First-principles data

According to HSE, ThNF (R-3m) (+0.75% biaxial strain in the (0001) plane) has a cell parameter a of 4.027 Å, a unit-cell edge length c of 20.18 Å, a theoretical density of 9.320 g/cm3, an average distance from each atom to its closest neighbor of 2.430 Å, a distance from fluorine to the closest atom in its first coordination shell of 2.621 Å and a maximum distance from F to its first-shell neighbors of 2.915 Å. Measurements on unstrained ThNF (R-3m) find a = 4.009, c = 20.239 Å. At the r²SCAN level, ordered Ta0.5Nb0.5Bi (Pmm2) (+1% biaxial strain in the (010) plane) shows a cell parameter a of 3.855 Å, a cell length b of 3.767 Å, a unit-cell edge length c of 12.71 Å, a theoretical density of 12.45 g/cm3, an average distance from each atom to its closest neighbor of 2.875 Å and a distance from niobium to the closest atom in its first coordination shell of 2.879 Å. At the r²SCAN level, FePdP (P4/nmm) shows a cell parameter a of 3.599 Å, a unit-cell edge length c of 5.874 Å, a theoretical density of 8.436 g/cm3 and an average distance from each atom to its closest neighbor of 2.249 Å. According to r²SCAN, Ag2ZnPbS4 (I-4) has a cell parameter a of 5.838 Å, a unit-cell edge length c of 11.13 Å, a theoretical density of 5.396 g/cm3 and an average distance from each atom to its closest neighbor of 2.414 Å. At the r²SCAN+D3(BJ) level, TiSTe (P-6m2) (at 1.5 GPa) shows a cell parameter a of 3.463 Å, a unit-cell edge length c of 12.71 Å, a theoretical density of 5.222 g/cm3, an average distance from each atom to its closest neighbor of 2.603 Å, a distance from sulfur to the closest atom in its first coordination shell of 2.473 Å and a maximum distance from S to its first-shell neighbors of 2.473 Å. At the HSE06+D3 level, F (P63/m) (at 1 GPa) (remark: doubtful: the pseudopotential, basis or grid may have caused an error) shows a cell parameter a of 8.419 Å, a unit-cell edge length c of 3.001 Å, a theoretical density of 2.055 g/cm3 and a relative change in volume ΔV/V0 of -12.50 %. In experiments on F2 (solid) at ambient pressure, the density is 1.9 g/cm³. According to r²SCAN, KNa2P (R3m) has a cell parameter a of 4.929 Å, a unit-cell edge length c of 17.22 Å, a theoretical density of 1.596 g/cm3 and an average distance from each atom to its closest neighbor of 2.967 Å. At the r²SCAN level, MgGeN2 (I-42d) (-3.6% biaxial strain in the (110) plane) shows a cell parameter a of 4.665 Å, a unit-cell edge length c of 8.268 Å, a theoretical density of 4.623 g/cm3, an average distance from each atom to its closest neighbor of 1.893 Å, a distance from magnesium to the closest atom in its first coordination shell of 2.037 Å and a maximum distance from Mg to its first-shell neighbors of 2.071 Å. When unstrained MgGeN2 (Pna21) is measured, the density is 4.41 g/cm³ (X-ray density, X-ray powder diffraction). According to HSE, FrOsF6 (R-3) has a cell parameter a of 8.247 Å, a unit-cell edge length c of 8.427 Å, a theoretical density of 5.291 g/cm3 and an average distance from each atom to its closest neighbor of 2.054 Å. According to GGA-PBEsol, VPd2Cu (I4/mmm) has a cell parameter a of 3.799 Å, a unit-cell edge length c of 7.389 Å, a theoretical density of 10.19 g/cm3 and an average distance from each atom to its closest neighbor of 2.650 Å. According to r²SCAN, Zr2AgZn (P4/mmm) has a cell parameter a of 3.112 Å, a unit-cell edge length c of 7.877 Å, a theoretical density of 7.742 g/cm3 and an average distance from each atom to its closest neighbor of 2.919 Å. At the HSE level, B1 ZnO shows a cell parameter a of 4.274 Å, a theoretical density of 6.921 g/cm3, an average distance from each atom to its closest neighbor of 2.137 Å, a distance from zinc to the closest atom in its first coordination shell of 2.137 Å and a maximum distance from Zn to its first-shell neighbors of 2.137 Å. In the lab, it shows a = 4.275 Å (rocksalt, high-pressure phase, X-ray diffraction) and a density of 6.91 g/cm³ (rock salt).